{"formula": "Zn2SnGeO6", "sg": "R3, rhombohedral", "xc": "MACE-MPA-0+D3(BJ) (machine-learned potential)", "remark": "without LO-TO splitting", "highest phonon wavenumber at q = 0 (without LO–TO splitting) [cm-1]": 685}
{"formula": "YAl2", "sg": "Fd-3m", "case": "at 0.5 GPa", "xc": "WC", "mean density of states in a window of roughly ±0.2 eV centred on EF [states/eV per atom]": 0.618}
{"formula": "anti-CdCl2-type Cs2O", "case": "-1% biaxial strain in the (0001) plane", "xc": "DFT (PBEsol)", "static relative permittivity": 12}
{"formula": "TaNbSSe3", "sg": "P3m1, trigonal", "case": "-1.5% biaxial strain in the (0001) plane", "xc": "DFT (r2SCAN)", "remark": "doubtful", "mean density of states in a window of roughly ±0.4 eV centred on EF [states/eV per atom]": 0.644}
{"formula": "Al4TeSe2S", "sg": "P3m1, trigonal", "xc": "PET-OMat-S+D3(BJ) (machine-learned potential)", "K0 [GPa]": 29}
{"formula": "K3Cu3As2", "sg": "R-3m, rhombohedral", "xc": "DFT (LDA)", "volume per atom [A^3/atom]": 22}
{"formula": "La4BiSb3", "sg": "Pm-3m, cubic", "case": "-0.75% uniaxial strain along [001]", "xc": "SevenNet-0 (machine-learned potential)", "elastic strain energy [meV atom⁻¹]": 0.651, "σ (uniaxial, tension positive) [GPa]": -0.790}
{"formula": "15R-SiC", "sg": "R3m", "case": "-1.2% biaxial strain in the (0001) plane", "xc": "DFT (PBEsol)", "volume per atom [A^3/atom]": 10, "lab value": "unstrained SiC (P3m1): volume 10.34 Å³/atom (diffraction)"}
{"formula": "WS2", "sg": "P63/mmc", "case": "+1.2% biaxial strain in the (0001) plane", "xc": "GFN1-xTB (tight binding)", "elastic strain energy [meV atom⁻¹]": 3.556, "average in-plane stress (tensile positive) [GPa]": 2.728}
{"formula": "Mg2GeSiN4", "sg": "Pc, monoclinic", "case": "-0.75% uniaxial strain along [010]", "xc": "DFT (PBE)", "electron band mass [mₑ]": 0.30}
{"formula": "BaSrHf2O6", "sg": "Fm-3m", "case": "-3.6% biaxial strain in the (001) plane, other dimensions held", "xc": "MACE-MPA-0+D3(BJ) (machine-learned potential)", "elastic strain energy [meV atom⁻¹]": 54.85, "average in-plane stress (tensile positive) [GPa]": -18.88}
{"formula": "Ba2HgB2O6", "sg": "R-3m, rhombohedral", "case": "at 7.5 GPa", "xc": "DFT (PBE)", "remark": "doubtful", "orientationally averaged effective hole mass (harmonic average) [mₑ]": 1.316}